First-principles data

In the lab, SbF3 (Ama2) shows a = 7.26, b = 7.46, c = 4.95 Å (single crystal, single-crystal diffraction, on the paper's own axes). When SbF3 (Ama2) is calculated with rev-vdW-DF2 (remark: doubtful), the unit-cell edge length b is 7.365 Å and the c lattice constant is 4.823 Å.